When a neutral tellurium-on-mercury antisite (next to 2 S and 2 Te) in Hg2Zn2STe3 [Cm] (supercell size: 32 atoms) is calculated with DFT-HSE06, the calculated max. energy gap near EF is 0.376 eV and the calculated energy gap between occupied and unoccupied states is 0.376 eV.
When a gallium dopant on a zinc site (site 1 of 3) in Cd3Zn3STe5 [P1] (1 of 6 replaced) is calculated with r²SCAN+D4, the calculated max. energy gap near EF is 0.956 eV and the calculated energy gap between occupied and unoccupied states is 0.000 eV.
When a copper dopant on a tin site in PbSnS2 [R-3m] (12.5% Cu doping) is calculated with DFT-HSE06, the calculated max. energy gap near EF is 0.463 eV and the calculated energy gap between occupied and unoccupied states is 0.000 eV. In the lab, undoped PbSnS2 (Pnma) shows an optical gap of 1.05 eV.
We ran DFT-HSE06 on a silver dopant on an indium site in thortveitite-type In2Ge2O7 [C2/m] (1 of 6 replaced) and found that its calculated max. energy gap near EF is 1.801 eV and its calculated energy gap between occupied and unoccupied states is 1.620 eV. Measurements on undoped In2Ge2O7 (C2/m) find a band gap of 4.43 eV.
When Zr substituting for Mo in α-MoO3 [Pnma] (25% Zr) is calculated with rVV10, the calculated max. energy gap near EF is 0.684 eV and the calculated energy gap between occupied and unoccupied states is 0.684 eV. As measured, undoped MoO3 (orthorhombic layered, Pnma) has a band gap of 3.0 eV.
When LaCrF6 [Fm-3m] is calculated with DFT-HSE06, the calculated max. energy gap near EF is 5.785 eV, the calculated energy gap between occupied and unoccupied states is 5.785 eV and the largest atomic spin magnetic moment is 2.582 Bohr magnetons.
We ran mBEEF on Bi substituting for Mg in MgTa2O6 [P42/mnm] (1 in 4) and found that its calculated max. energy gap near EF is 2.376 eV and its calculated energy gap between occupied and unoccupied states is 0.000 eV. When undoped MgTa2O6 (P42/mnm) is measured, the band gap is 4.28 eV (absorption edge in optical transmission).
We ran revPBE0 on a bismuth dopant on an aluminum site in RuAl2 [I4/mmm] (1 of 18 replaced) (remark: doubtful: a hybrid seldom loses a moment, so this one has probably kept a false state from its start) and found that its calculated max. energy gap near EF is 0.588 eV, its calculated energy gap between occupied and unoccupied states is 0.000 eV, its total magnetization of the cell is 0.000 Bohr magnetons and its largest atomic spin magnetic moment is 0.000 Bohr magnetons. In experiments on undoped RuAl2 (Fddd), the band gap is 0.3 eV (polycrystal, 95% dense, Arrhenius fit of resistivity above 500 K).
When a magnesium dopant on a zinc site in CdHgZn2Te4 [Pmm2] (1 of 8 replaced) is calculated with DD-r²SCANH, the calculated max. energy gap near EF is 1.552 eV and the calculated energy gap between occupied and unoccupied states is 1.552 eV.
We ran HISS on an ultrathin sheet of Mo2SSe2Te and found that its calculated max. energy gap near EF is 1.840 eV and its calculated energy gap between occupied and unoccupied states is 1.840 eV.
We ran HSEsol on SmSeO3Cl [Pnma] (remark: doubtful) and found that its calculated max. energy gap near EF is 3.767 eV.
We ran DFT-HSE06 on a neutral scandium monovacancy in ScSeS [C2/m] (supercell size: 36 atoms) and found that its calculated max. energy gap near EF is 0.629 eV.